When zirconium titanium tin sulfide (ZrTiSnS6) (P3m1, trigonal) is calculated with rev-vdW-DF2, the calculated bandgap energy is 0.4 eV.
Experiment gives CuAlBr4 (P-42c) a volume of 29.04 Å³/atom (293 K, diffraction). When copper(I) tetrabromoaluminate (CuAlBr4) (I-4, tetragonal) is calculated with r2SCAN, the volume is 30 Å³ per atom.
We ran PET-OMat-S (machine-learned potential) on BaPdPb3 (I4mm) and found that its volume is 31 Å³ per atom.
We ran HSE06 on Mo4AuGeC2 (P-6m2, hexagonal) and found that its volume is 13 Å³ per atom.
We ran HSE06 on CuInGeS4 (I-4) and found that its calculated smallest direct gap is 2.548 eV.
In experiments on KYS2 (R-3m), the optical gap is 4.01 eV (at room temperature, from photoluminescence excitation spectra, on an Eu-doped single crystal). We ran HSE06 on KYS2 (R-3m) and found that its calculated bandgap energy is 3.3 eV.
When TaNb6Co6 (R-3m) is calculated with PBEsol, the near-Fermi-level density of states (DOS, window half-width ≈ 0.4 eV) is 1.060 states/eV per atom.
When RbBeAs (P63/mmc) (on the lattice of RbBeP) is calculated with HSE06, the bulk modulus is 58 GPa.
We ran r2SCAN on Hf5CoZn4 intermetallic (P4/mmm, tetragonal) and found that its E_form is -0.2 eV/atom.
When platinum germanide (Pt2Ge3) (P-3m1, trigonal) is calculated with BLYP, the near-Fermi-level density of states (DOS, window half-width ≈ 0.2 eV) is 0.517 states/eV per atom.
When Zr2Pt2GaBi intermetallic (I-42d, tetragonal) is calculated with DD-r²SCANH+SOC, the calculated smallest direct gap is 1.180 eV.
We ran PET-OMat-S (machine-learned potential) on Sc4CuZnGa2 intermetallic (R-3m, rhombohedral) and found that its frequency of the lowest Γ-point optical mode (negative values denote imaginary frequencies) is 67.59 cm^-1.
We ran PET-MAD-S 1.6 (machine-learned potential) on Ga6PAs5 (R3, rhombohedral) and found that its E_form is -0.4 eV/atom.
We ran r2SCAN on RbPbRhF6 (F-43m) (at 6 GPa) and found that its volume is 13 Å³ per atom.
When iron nitride (Fe4N3) (I4/mmm, tetragonal) (FM ordering) is calculated with rMS-RPBEl, the magnetization M is 1.1 μB per atom.
We ran PBEsol on HgZn2S2Te (P3m1, trigonal) and found that its volume is 24 Å³ per atom.